First-principles data

formula, space group, functional, remark, result, experiment
Rb₂TlBO₃, P2₁3, DFT-r2SCAN, -, theoretical smallest direct gap 3.54 eV, -
GeAs2Se4, P42/m, DFT-HSE06, -, theoretical smallest direct gap 2.51 eV; theoretical energy gap including spin-orbit interaction 2.27 eV, -
NbO(PO4), P4/n, DFT-HSE06, -, theoretical smallest direct gap 5.20 eV; theoretical energy gap including spin-orbit interaction 4.96 eV, -
PtTh₂N₂, P3̄m1, DFT-HSE06, -, theoretical smallest direct gap 1.14 eV; theoretical energy gap including spin-orbit interaction 0.89 eV, -
P₃O₆N, P6̄2c, DFT-HSE06, -, theoretical smallest direct gap 6.27 eV, -
Cs₂PtTe₃, Cmcm, DFT-HSE06, -, theoretical smallest direct gap 1.22 eV; theoretical energy gap including spin-orbit interaction 1.20 eV, -
SrMg₅N₄, P3̄m1, DFT-HSE06, -, theoretical smallest direct gap 2.77 eV; theoretical energy gap including spin-orbit interaction 2.77 eV; volumetric mass density 3.45 g/cm^3; energy above the convex hull of competing phases 82 meV atom⁻¹, -
HgCd₆Te₇, R3, r2SCAN+rVV10, -, theoretical smallest direct gap 0.92 eV, -
MgZn₂Be₃S₆, Pna2₁, DFT-HSE06, -, theoretical smallest direct gap 4.79 eV, -
Lu3InO6, Ia-3, DFT-HSE06, -, theoretical smallest direct gap 4.02 eV, -
Li₃TaO₄, P2/c, DFT-HSE06, -, theoretical smallest direct gap 6.32 eV; theoretical energy gap including spin-orbit interaction 6.20 eV, "Li3TaO4 (alloy, Fm-3m): smallest direct gap 4.95 eV (diffuse reflectance), band gap 4.65 eV"
CaInPTe, P63mc, DFT-HSE06, -, theoretical smallest direct gap 0.59 eV; theoretical energy gap including spin-orbit interaction 0.34 eV, -
NaReN₂, R3m, DFT-HSE06, -, theoretical smallest direct gap 2.69 eV; theoretical energy gap including spin-orbit interaction 0.76 eV, -
Y₂Zr₅O₁₂S, P2₁/m, DFT-HSE06, -, theoretical smallest direct gap 4.60 eV, -
Ca₂MgCdS₄, P2/m, r2SCAN+rVV10, -, theoretical smallest direct gap 3.35 eV, -
MgGeV₂O₈, P4̄, DFT-HSE06, -, theoretical smallest direct gap 5.37 eV; volumetric mass density 2.18 g/cm^3; energy above the convex hull of competing phases 18 meV atom⁻¹, -
CsGaSe₂-mC64, -, DFT-HSE06, -, theoretical smallest direct gap 2.98 eV, -
NiSnO3, Pna21, DFT-HSE06, -, theoretical smallest direct gap 2.98 eV; volumetric mass density 7.06 g/cm^3; energy above the convex hull of competing phases 55 meV atom⁻¹, -
zinc-blende CdSe, F-43m, DFT-HSE06, -, theoretical smallest direct gap 1.52 eV; theoretical energy gap including spin-orbit interaction 1.39 eV, "band gap 1.7 eV (sphalerite, 300 K, direct)"
RbScTe₂, I4/mcm, DFT-HSE06, -, theoretical smallest direct gap 2.19 eV; theoretical energy gap including spin-orbit interaction 2.13 eV, -
LiBi₃O₈, P2₁/c, DFT-HSE06, -, theoretical smallest direct gap 1.07 eV, -
CrOF, Pmmn, r2SCAN+U+rVV10, -, theoretical smallest direct gap 2.44 eV, -
LaNdO₃, Pna2₁, PBE0, 4f levels left out, theoretical smallest direct gap 6.16 eV; theoretical energy gap including spin-orbit interaction 6.14 eV, -
Bi₃AsO₆, C2/m, DFT-HSE06, -, theoretical smallest direct gap 3.10 eV, -